Computed values

Ga2AlBN4 [Cm], at 1.5 GPa; rVV10; longest distance from N to its first shell of neighbours: 1.822 Å; change in volume: -5.392 %
WMoS2Se2, sheet; GFN1-xTB (tight binding); lowest optical phonon at the zone centre (negative if imaginary): 57.97 cm⁻¹
monoclinic AlGa2YAs4 [Pm]; WC; calculated band gap: 0.46 eV
hexagonal ordered Ba0.5Sr0.5MnO3 [P-6m2], uniaxially strained by +2.4% along [1-100], zero transverse strain; r2SCAN (remark: not the ground state); mean electron mass: 0.97 electron masses
orthorhombic ordered Hf0.5Ti0.5SiO4 [Pmmm]; PBEsol; mean electron mass: 0.81 electron masses
tetragonal VZnSrO4 [I4mm]; BLYP (remark: doubtful: it includes the strain energy of another functional's geometry); energy of formation: -2.33 eV per atom
1T-TiSe2 [P-3m1]; LDA; volume: 20.1 Å³ per atom [lab value: volume = 21.60 Å³/atom (diffraction)]
anti-CdI2-type Ta2C, under biaxial strain of -2% in the (0001) plane; PBE; density of states within about 0.2 eV of the Fermi level: 0.225 states/eV per atom; energy relative to the unstrained cell: 20.00 meV/atom; mean in-plane stress, positive in tension: -11.88 GPa